Crystal; Space group; Case; Method; Remark; Result; observed
beta-moly disilicide; -; uniaxial strain ∥ [11-20]: -1.5%; DFT-PBEsol; -; volume 13 Å³ per atom; unstrained MoSi2 (I4/mmm): volume 13.42 Å³/atom (diffraction)
AgCuBi; No. 139; uniaxial strain ∥ [100]: -1.2%; DFT-r2SCAN; -; calculated band gap 0.0 eV; -
Nb3Cr2Mo4; No. 164; -; DFT-PBEsol; -; lowest optical phonon at the zone centre (negative if imaginary) 130.9 cm⁻¹; -
S; Pnnm; at 4.5 GPa; rev-vdW-DF2; -; electron effective mass 0.42 electron masses; -
PdAgSn6; No. 148; -; PET-OMat-S (machine-learned potential); -; volume 26 Å³ per atom; -
BaSrTl2I6; R3; +4.5% uniaxial strain along [0001], other dimensions held; DFT-HSE06; -; "onset of strong absorption (10 per μm) 4.562 eV; reflectance at 589 nm 10.72 %; refractive index at 589 nm 1.973; extinction coefficient at 589 nm 0.000; refractive index at 193 nm 1.611; extinction coefficient at 193 nm 1.480"; -
La3AgN3; No. 123; -; DFT (LDA); -; density of states within about 0.2 eV of the Fermi level 0.327 states/eV per atom; -
IrGe; No. 12; -; DFT-r2SCAN; -; volume 16 Å³ per atom; IrGe (Pnma): volume 15.37 Å³/atom (diffraction)
Pt3Sn; Fm-3m; -; OFR2; -; volume 16 Å³ per atom; Pt3Sn (Pm-3m): volume 16.00 Å³/atom (diffraction)
CrGeO3; Pmma; spins ferromagnetic; rVV10; -; magnetic moment 0.8 μB per atom; -
ordered CdHf0.5Zr0.5N2; No. 10; in the unit cell of Mg2HfZrN4; DFT-PBEsol; -; bulk modulus 308 GPa; -
Au2ScInS4; No. 17; -; sX-LDA; -; calculated band gap 2.1 eV; -
NaHf2Cl6; No. 162; -; PET-OMat-S (machine-learned potential); -; volume 25 Å³ per atom; -
Li2Ba2PBi; No. 187; -; mBJ; -; hole mass (harmonic mean over directions) 0.346 m_e; -
MgV3Fe8; No. 160; -; r2SCAN-L; doubtful; magnetic moment 1.2 μB per atom; -
K2TiBr4I2; No. 12; at p = 1.5 GPa; DFT-r2SCAN; -; calculated smallest direct gap 1.481 eV; -
ordered Ge2.5Si1.5C3; No. 8; -; DFT (LDA); -; calculated band gap 0.0 eV; -
PbLa2ZrO6; No. 155; -; DFT-r2SCAN; -; "density 6.383 g/cm³; mean distance to the nearest neighbour 2.181 Å; lattice constant a 6.227 Å; lattice constant c 15.62 Å; mean distance from the La site to its 6 nearest neighbours 2.423 Å"; -
CoNi3Si4; No. 26; -3% isotropic strain within the (001) plane; GFN1-xTB (tight binding); doubtful: it relaxed to a cell whose proportions differ from the given one's by over 8%; "energy relative to the unstrained cell 10.88 meV/atom; mean in-plane stress, positive in tension -4.639 GPa"; -
Mn2Fe3GaS8; No. 166; -; DFT-PBEsol; -; "density 4.545 g/cm³; mean distance to the nearest neighbour 2.263 Å; lattice constant a 6.711 Å; lattice constant c 16.96 Å; mean distance from the Fe site to its 6 nearest neighbours 2.250 Å"; -
Mg2Pt9Ni; P4/mmm; -; DFT (LDA); -; density of states within about 0.4 eV of the Fermi level 0.988 states/eV per atom; -
RhCu11; No. 12; -; GFN1-xTB (tight binding); -; volume 14 Å³ per atom; -
CuAlSiTe4; I-4; -3% biaxial strain in the (001) plane; DFT (LDA); -; calculated smallest direct gap 1.271 eV; -
Ba2La2O5; No. 14; +1.5% isotropic strain within the (001) plane; PBE0; -; calculated band gap 6.0 eV; -